Calculated properties

Q: What does r²SCAN+D3(BJ) give for ordered BiI0.5Br0.5 [C2/m]?
A: The formation energy is -0.59 eV/atom.

Task: estimate the DFT-PBEsol result for HfAgRbTe3 [P2_1/m].
Answer: shortest distance between two atoms 2.751 Å

Task: estimate the DFT (LDA) result for the (111) surface of L12 Ag3Mg (9.4 Å film).
Answer: work function 4.67 eV

Q: What does PW91 give for LaRu3Si2 [P6/mmm]?
A: The density of states within about 0.4 eV of the Fermi level is 0.861 states/eV per atom.

Q: What does SCAN give for ordered Cd0.75Hg0.25Se0.25Te0.75 [Cm] (remark: doubtful: it includes the strain energy of another functional's geometry)?
A: The formation energy is -0.43 eV/atom.

Q: What does DFT (LDA) give for MoSeTe [R3m]?
A: The hole mass (harmonic mean over directions) is 1.072 m_e.

Q: What does PBEsol+D3(BJ) give for a 2D sheet of LaOBiS2?
A: The electron affinity is 4.50 eV.

Q: What does DFT (LDA) give for Ga2NAs [P3m1]?
A: The calculated band gap is 0.00 eV.

Q: What does hybrid DFT (HSE06) give for a neutral vacant Sb site in rhombohedral antimony tritelluride (35-atom cell)?
A: The calculated widest gap near the Fermi level is 0.524 eV, the net spin moment of the cell is 1 μB and the largest spin moment on one atom is 0.061 μB.
In experiments on undoped Sb2Te3 (layered quintuple-layer structure, R-3m), the band gap is 0.2 eV (scanning tunneling spectroscopy).

Q: What does HSE06@PBE give for a neutral Te vacancy in Ga2S2Te [I41md] (40-atom cell)?
A: The calculated widest gap near the Fermi level is 1.806 eV and the calculated gap between filled and empty levels is 1.806 eV.

Task: estimate the DFT-PBEsol result for a (001) surface slab of nickel monogermanide (about 9 Å thick, with Si for the outermost Ge).
Answer: mean distance to the nearest neighbour 2.289 Å, height between the outermost atoms 6.750 Å and distance from a replaced site to the nearest atom of the rest of the film 2.212 Å

Q: What does PET-OMat-S (machine-learned potential) give for ordered HgSe0.375S0.125Te0.5 [P3m1]?
A: The shear modulus (Hill average) is 12.40 GPa, the Young's modulus (Hill average) is 33.39 GPa, the elastic constant C11 is 54.31 GPa, the elastic constant C12 is 30.77 GPa, the elastic constant C13 is 23.24 GPa and the elastic constant C33 is 63.81 GPa.